* cubic MnCu3LiSe4 in P-43m, chromium at the manganese position (Cr_{Mn}), 1 out of 4: PBEsol+DMFT largest lasting moment of a d shell in the paramagnet 3.877 μB, largest instantaneous moment of a d shell 4.000 μB
* Rh8Ni in I4/mmm, (110) surface, 5.6 Å film: DFT (PBEsol) theoretical band gap 0.0 eV
* La2Ir4GaAs3 in P-4m2, neutral La vacancy, 30-atom cell: r2SCAN+SOC density of states within about 0.4 eV of the Fermi level 0.492 states/eV per atom
* orthorhombic MnCrFe2 in Immm: r2SCAN meta-GGA (remark: doubtful) net magnetic moment 1.3 μB/atom
* tetragonal Al5Co4Mn in P4/mmm: r2SCAN meta-GGA (remark: doubtful) lowest optical phonon at the zone centre (negative if imaginary) -195.2 cm⁻¹
* rhombohedral SnCaO3 in R-3, niobium at the tin position (Nb_{Sn}), 1 out of 8: mBEEF theoretical widest gap near the Fermi level 3.572 eV, theoretical gap between filled and empty levels 0.346 eV; vs expt.: undoped SnCaO3 (R-3): band gap 4.4 eV (powder, optical absorption)
* Nb4Si4BiSb3 in I4mm: SG4 (remark: doubtful: it includes the strain energy of another functional's geometry) energy of mixing from NbSiSb and NbSiBi in the P4/nmm structure 6.867 meV/atom
* rhombohedral MoSiC2 (11-20) surface in R3m, 9.3 Å thick: r2SCAN meta-GGA surface energy 2.0 J/m2
* tetragonal Ir4TaMg3 in P4/mmm, platinum at the iridium position (Pt_{Ir}), 1 out of 16: OFR2 (remark: doubtful: it includes the strain energy of another functional's geometry) substitution energy -0.5 eV
* orthorhombic AgCo3 in Pmmn: DFT (PBEsol) longitudinal speed of sound in a polycrystal 5.180 km/s, transverse speed of sound in a polycrystal 2.522 km/s, elastic Debye temperature 367.9 K
* trigonal Ga3InP3Sb (11-20) surface in P3m1, 10.1 Å thick: mBEEF ionization energy 5.2 eV
* orthorhombic PdPtTi in Pnma, zirconium at the titanium position (Zr_{Ti}), 1 out of 8: DFT (PBEsol) lattice constant a 4.949 Å, lattice constant b 4.428 Å, lattice constant c 8.268 Å, mean distance from the doped site to its 12 nearest neighbours 2.820 Å, change in volume per atom 1.592 %
* triclinic BeMgGe2P3Sb in P1: r2SCAN+rVV10 (remark: doubtful) mean electron effective mass 0.23 m_e
* La4MnOSe6 in P63mc, S substituting for Se (5-fold site), 1 in 12: PBEsol+DMFT largest lasting moment of a d shell in the paramagnet 4.767 μB, largest instantaneous moment of a d shell 4.793 μB
* tetragonal Rh6WMg in P4/mmm, vanadium at the tungsten position, 1 out of 4: r2SCAN+SOC density of states within about 0.4 eV of the Fermi level 0.827 states/eV per atom
* rhombohedral Bi2Sn2Ca (10-11) surface in R-3m, 11.6 Å thick: r2SCAN meta-GGA surface energy 0.7 J/m2
* TlAcI, neutral thallium on the iodine site (Tl_{I}) in a sheet, 24-atom host supercell: HSE06 hybrid DFT height between the outermost atoms 8.615 Å, mean outward shift of the defect site's first shell of neighbours 0.086 Å, largest shift of a host atom 0.160 Å
* tetragonal AgSrBaSbO6 in I-4: DFT (PBEsol) hole mass (harmonic mean over directions) 1.708 m_e, shear modulus (Hill average) 36.97 GPa, Young's modulus (Hill average) 100.3 GPa, highest zone-centre vibration of the computed cell 659.6 cm⁻¹, Poisson's ratio (Hill average) 0.356, longitudinal speed of sound in a polycrystal 5.013 km/s
* Ta4VN5 in P-6m2, neutral O interstitial, 40-atom cell, from the pure elements: r2SCAN meta-GGA formation energy 4.8 eV
* tetragonal PdCeSb2 in P4/nmm: r2SCAN meta-GGA (remark: doubtful: the average over energy may be far from the value at the Fermi level itself, and can even change the other way) density of states within about 0.4 eV of the Fermi level 1.596 states/eV per atom
* Y2Ge3 in Immm: PET-OMat-S (machine-learned potential) formation energy -0.8 eV/atom
* triclinic Sc5O2 in P-1, neutral oxygen-site vacancy (V_{O}), 28-atom host supercell: r2SCAN meta-GGA density of states within about 0.4 eV of the Fermi level 1.043 states/eV per atom
* trigonal Al3PdSc3Si2 in P31m: DFT-LDA density of states within about 0.4 eV of the Fermi level 0.433 states/eV per atom
* Sr4CdInAg8Ga6 in I-42m: r2SCAN meta-GGA theoretical band gap 0.0 eV
* In4NPAs2 in P-42m, neutral N vacancy, 32-atom cell, from the pure elements: r2SCAN meta-GGA formation energy 1.2 eV
* PdGaO2 in R-3m: HSE06 hybrid DFT (remark: doubtful: it includes the strain energy of another functional's geometry) formation energy -1.4 eV/atom
* rhombohedral HfBaAs2 in R-3m: DFT (PBEsol) volume 26 Å³/atom
* AlAu2, slab model of the (110) surface, slab thickness of about 8 Å: HSE06 hybrid DFT density of states within about 0.2 eV of the Fermi level 0.299 states/eV per atom
* trigonal CdTlSbCl6 (11-20) surface in P312, 6.8 Å thick: SCAN ionization energy 7.4 eV
* tetragonal Ga2SiS in I-42d: HSE06 hybrid DFT theoretical band gap 2.1 eV
* BeCu2Cl4 in I-42m, neutral Cu interstitial, 35-atom cell: DFT-LDA (remark: doubtful: the moment doesn't fit the electron count, so bands are partly filled on this k-mesh) net spin moment of the cell 0.776 μB, largest spin moment on one atom 0.118 μB
* rhombohedral InCuS2 (11-20) surface in R3m, 5.8 Å thick: DFT (PBEsol) electron affinity 4.6 eV; vs expt.: InCuS2 (chalcopyrite, I-42d): electron affinity 4.04 eV